Computed values

1. orthorhombic Ti2PdNiGa4 (space group Amm2, no. 38): WC computed band gap 0.00 eV
2. monoclinic Mg2TiSiN4 (space group Pm, no. 6): vdW-DF-cx (remark: doubtful: it includes the strain energy of another functional's geometry) E − E(Pmn21 ordering) 21.79 meV/atom
3. tetragonal Lu2Cu2S5 (space group P4_2/m, no. 84): hybrid DFT (HSE06) formation energy -1.14 eV atom⁻¹
4. monoclinic NiIrPt4Al8 (space group P2/m, no. 10): PET-OMat-S (machine-learned potential) Voigt–Reuss–Hill shear modulus 79.26 GPa, E_VRH 203.8 GPa, Hill-averaged Poisson ratio 0.286, polycrystalline longitudinal sound velocity 5.223 km s⁻¹, v_t (polycrystal) 2.861 km s⁻¹, Θ_D (elastic) 382.7 K
5. orthorhombic Ca2LaIr (space group Cmcm, no. 63): hybrid DFT (HSE06) DOS near E_F (about ±0.2 eV) 0.457 states/eV per atom
6. rhombohedral Mg2Hg2S3Te (space group R3m, no. 160): DFT (r2SCAN) Voigt–Reuss–Hill shear modulus 16.07 GPa, E_VRH 43.68 GPa, second-order elastic constant C11 79.69 GPa, second-order elastic constant C12 40.36 GPa, second-order elastic constant C13 34.86 GPa, second-order elastic constant C33 84.64 GPa
7. tetragonal ZrV2N (space group P4/nmm, no. 129): DFT (r2SCAN) softest optical mode frequency at q = 0 (negative if unstable) 89.92 cm⁻¹
8. SrLaO4 (space group C2/m), C2/m order with 54% unlike pairs: DFT (LDA) (remark: doubtful: it includes the strain energy of another functional's geometry) formation energy -2.69 eV atom⁻¹
9. rhombohedral Li6UO6 (space group R-3m, no. 166), +2% [1-100] uniaxial strain: DFT (r2SCAN) E(ε) − E(0) 1.504 meV/atom, uniaxial stress (tension positive) 2.161 GPa
10. monoclinic Sc3GaSb4Se4Te8 (space group Pm, no. 6): HSE06+D3(BJ) computed band gap 0.00 eV
11. orthorhombic Rb2Pt3S4 (space group Fmmm, no. 69): MACE-MPA-0 (machine-learned potential) (remark: doubtful: it relaxed to a cell whose proportions differ from the given one's by over 8%) atomic volume 26.8 A^3/atom [experiment: volume = 25.59 Å³/atom (diffraction)]
12. hexagonal MnAl6Ga2 (space group P-62m, no. 189): DFT-PBEsol mass density 4.253 g/cm^3, average nearest-neighbor distance 2.531 angstrom, lattice parameter along the a axis 7.104 angstrom, cell length c 3.183 angstrom, mean distance between the gallium site and the 9 closest atoms 2.740 angstrom
13. tetragonal In3P2As (space group I-4m2, no. 119): AM05 (remark: doubtful: the gap is so narrow that the bands may be inverted) electron band mass 0.02 mₑ
14. tetragonal Zr5Cu3 (space group P4/mmm, no. 123), biaxially strained by +1% in the (001) plane: DFT-PBEsol DOS near E_F (about ±0.2 eV) 0.837 states/eV per atom, E(ε) − E(0) 1.480 meV/atom, average in-plane stress (tensile positive) 1.169 GPa
15. rhombohedral Sr2CaB6O12 (space group R-3, no. 148): r2SCANh optical absorption threshold at 10 per micron 8.169 eV, optical reflectance for 589 nm light 5.741 %, 589 nm refractive index 1.630, extinction coefficient k at 589 nm 0.000, 193 nm refractive index 1.819, extinction coefficient k at 193 nm 0.000
16. cubic KTaO3: hybrid DFT (HSE06) bulk modulus K 212 GPa [experiment: bulk modulus = 235 GPa (cubic perovskite, adiabatic)]
17. Ba3Cu6SiGe2 (space group C2/m), +0.75% biaxial strain in the (001) plane: DFT-PBEsol (remark: doubtful) E(ε) − E(0) 1.408 meV/atom
18. orthorhombic ordered Al2Te0.75Se0.25 (space group Amm2, no. 38): hybrid DFT (HSE06) computed band gap 0.00 eV
19. tetragonal W2Mo5 (space group I4/mmm, no. 139): HSE12s DOS near E_F (about ±0.2 eV) 0.418 states/eV per atom
20. monoclinic PbGe2Te3 (space group P2_1/m, no. 11): BLYP (remark: doubtful: it includes the strain energy of another functional's geometry) formation energy 0.00 eV atom⁻¹
21. orthorhombic Ga3Al2P4Sb (space group Imm2, no. 44), (001) biaxial strain, ε_∥ = +4.5%, ε_⊥ = 0: hybrid DFT (HSE06) computed band gap 1.39 eV
22. rhombohedral La2Co2Pb (space group R-3m, no. 166): rev-vdW-DF2 computed band gap 0.00 eV
23. cubic TaCu (space group Pm-3m, no. 221): optB88-vdW atomic volume 15.0 A^3/atom
24. triclinic C3H6Cl6Si3 (space group P-1, no. 2), external pressure of 2 GPa: r2SCAN+D3(BJ)-ATM (remark: doubtful) electron band mass 1.99 mₑ
25. cubic BeCd3S4 (space group P-43m, no. 215): PET-MAD-S 1.6 (machine-learned potential) Voigt–Reuss–Hill shear modulus 24.72 GPa, E_VRH 66.25 GPa, second-order elastic constant C11 89.78 GPa, second-order elastic constant C12 58.52 GPa, second-order elastic constant C44 33.61 GPa, Hill-averaged Poisson ratio 0.340
26. rhombohedral C3H12AlN (space group R3m, no. 160), external pressure of 2 GPa: HSE06+D3 computed direct band gap 6.836 eV
27. orthorhombic InGa4AlP6 (space group Pmm2, no. 25), +3% [001] uniaxial strain: hybrid DFT (HSE06) maximum distance from P to its first-shell neighbors 2.530 angstrom, average lateral strain -0.892 %
28. 2H-WTe2, external pressure of 3 GPa: DFT (LDA) electron band mass 0.34 mₑ
29. tetragonal NbSnAs (space group P4/nmm, no. 129): vdW-DF-C09 DOS near E_F (about ±0.2 eV) 0.383 states/eV per atom
30. H4MnO2Cl2 (space group C2/m), +3% uniaxial strain along [001]: DFT (r2SCAN) (remark: not the ground state) lattice parameter along the a axis 7.278 angstrom, lattice constant b 8.611 angstrom, cell length c 3.794 angstrom, mass density 2.293 g/cm^3, average nearest-neighbor distance 1.376 angstrom, shortest bond length from H to its first coordination sphere 0.977 angstrom [experiment: H4MnO2Cl2 (C2/m): a = 7.406, b = 8.803, c = 3.688 Å (298 K, X-ray powder diffraction, on the paper's own axes); unstrained H4MnO2Cl2 (C2/m): density = 2.259 g/cm³ (298 K, X-ray diffraction)]
31. 1T-PdSe2 (space group P-3m1), +2.4% shear strain between [0001] and [1-100]: hybrid DFT (HSE06) DOS near E_F (about ±0.2 eV) 0.294 states/eV per atom, ⟨v_F⟩ 4.936 10⁵ m/s, E(ε) − E(0) 0.599 meV/atom, shear component of the stress tensor 0.469 GPa
32. tetragonal Cr2Mn3Al (space group P4/mmm, no. 123): rMS-RPBEl DOS near E_F (about ±0.2 eV) 0.479 states/eV per atom